Formula  Symmetry  Case  Method  Remark  Result  measured
LaAu4AgGa2  R-3m  -  DFT (PBEsol)  -  E_form -0.4 eV atom⁻¹  -
rhombohedral SrRhF6  R-3m, rhombohedral  -  hybrid DFT (HSE06)  -  total magnetic moment per atom 0.1 μB/atom  -
LaIrAl3  -  (100) film, about 9 Å thick  hybrid DFT (HSE06)  -  calculated energy gap 0.0 eV  -
Y6Al2N  Fm-3m  -  TM  doubtful: it includes the strain energy of another functional's geometry  E_form -0.6 eV atom⁻¹  -
VMn5Ga4  P4/mmm  (110) surface, 8.0 Å film  DFT-LDA  doubtful  electron work function 4.8 eV  -
(1 0 0)-oriented tetragonal ordered Ga0.2Al0.8As0.8Sb0.2 surface  I-4m2, tetragonal  6.1 Å thick film  DFT (r2SCAN)  -  calculated energy gap 0.2 eV  -
tetragonal ScNi4As2  P4_2/mnm, tetragonal  -  DFT (r2SCAN)  -  unit cell dimension a 7.046 angstrom; lattice parameter c 3.709 angstrom  -
tetragonal NbMo7  P4/mmm, tetragonal  W_{Nb}, 1-in-4 replacement  hybrid DFT (HSE06)  -  electronic density of states near the Fermi level (within about 0.4 eV) 0.410 states/eV per atom  -
Ti2NbGe2  P4/mbm  (100) surface, 6.8 Å film  r²SCAN+D3(BJ)  -  surface formation energy 2.8 J/m²  -
rhombohedral Al3B2P3As2  R3m, rhombohedral  neutral Al_{B} (next to 1 P), 70-site supercell, all Δμ = 0 relative to the elemental phases  DFT (r2SCAN)  -  formation enthalpy -1.2 eV  -
(1 0 1)-oriented tetragonal BaSr2In3 surface  P4/mmm, tetragonal  7.7 Å thick film  PET-OMat-S (machine-learned potential)  -  surface formation energy 0.5 J/m²  -
(0 1 0)-oriented monoclinic Ba2PdPH surface  P2_1/m, monoclinic  4.4 Å thick film  EV93  -  calculated smallest valence-to-conduction band gap at the same k-point 1.122 eV  -
Zr3IrN  Cmcm  neutral Zr vacancy (14-fold site), 30-atom cell  r²SCAN+SOC  -  electronic density of states near the Fermi level (within about 0.4 eV) 0.621 states/eV per atom  -
alpha-cristobalite germania  -  P_{Ge}, 1-in-8 replacement  DFT (r2SCAN)  -  calculated widest gap in the density of states around E_F 4.029 eV; calculated occupied-unoccupied gap 0.000 eV  undoped GeO2 (rutile, P42/mnm): band gap 4.68 eV (10 K, optical absorption)
H2MgHgO2F2  Pm  -  DFT-LDA  -  E_form -2.1 eV atom⁻¹  -
monoclinic ScPdGa4  P2_1/m, monoclinic  Ge_{Ga} (5-fold site), 1-in-16 replacement  rMS-RPBEl  -  electronic density of states near the Fermi level (within about 0.4 eV) 0.308 states/eV per atom  -